MgSi3Y4 in I4/mcm | r2SCAN (remark: the magnetic order is undecided) | max. atomic moment: 0.06 μ_B | net magnetization: 0.05 T | unsigned degree of spin polarisation at EF: 16 % | min(E_non-FM) − EFM: 3 meV per magnetic atom
Te3Y2 in R-3m | HSE06 | computed electronic band gap: 1.69 eV
BiPbTe2 in R-3m | r2SCAN+rVV10 | computed electronic band gap: 0.00 eV
O7Tl2Zr2 in Fd-3m | r2SCAN | shear modulus: 49 GPa | E-modulus: 131 GPa
CsMo2O8Tl3 in P-3m1 | HSE06 | computed electronic band gap: 4.06 eV
Re2MnOsIr4 in Pmma | r2SCAN, from the Fermi surface | average plasma frequency: 3.95 eV
CaGa2Pd2(111) in P4/nmm | r2SCAN | γ_surf: 1.09 J/m^2
B2Mo2Ru(201) in P4/mbm | r2SCAN | γ_surf: 2.62 J/m^2
Sr10As2Se7 in C2/m, (105) surface | r2SCAN (remark: may be polar) | γ_surf: 0.47 J/m^2
Fe9Ga(111) in P4/m | r2SCAN | γ_surf: 2.40 J/m^2
TcSb2 in Pnnm | r2SCAN | shear modulus: 68 GPa | E-modulus: 170 GPa
GeScTa(101) in Pnma | r2SCAN | γ_surf: 1.62 J/m^2
AlGaGeRu2 in I4mm | r2SCAN-L | average volume per atom: 14.0 Å³/atom
AuCs in Pm-3m | r2SCAN+rVV10 | computed electronic band gap: 1.19 eV; vs lab value: optical gap 2.6 eV (optical absorption)
Y2MgZrO6 in P21/c, (11-2) surface, against: GaAs | HSE06, as a correction to r2SCAN (remark: about 0.5 eV less on a face of like energy) | HSE06 ionisation potential (IP): 7.78 eV | HSE06 electron affinity: 1.54 eV
AgIn2KO4 in P-3m1, elements: metals | r2SCAN | energy cost of the most favourable interchange of two atoms of different species: 1.22 eV
cubic N2Zn3 | r2SCAN | magnetization M: 0.00 μB/atom
CsY2Sc2GeS4 in R-3m | r2SCAN | density: 4.26 g/cc | crystal binding energy relative to isolated atoms: 5.18 eV atom⁻¹ | DOS at the Fermi level: 0.217 per eV per atom
1T-VCl2 in P-3m1 | r2SCAN+rVV10 | magnetization M: 0.00 μB/atom
ordered Li3Sr0.5Ca1.5PN4(11-1) in P21/c | r2SCAN (remark: may be polar) | γ_surf: 0.99 J/m^2
BeCu2SiTe4 in Pmn21 | r2SCAN+rVV10 | bulk modulus: 62 GPa
CoMgTaZn in F-43m | r2SCAN | E_form: 0.13 eV atom⁻¹
BaCaMgMoO6(01-12) in R3 | r2SCAN | γ_surf: 1.09 J/m^2
Ba4Bi4Ti in C2/c | r2SCAN+rVV10 (remark: another defect is cheaper) | energy cost of the most favourable interchange of two atoms of different species: 3.45 eV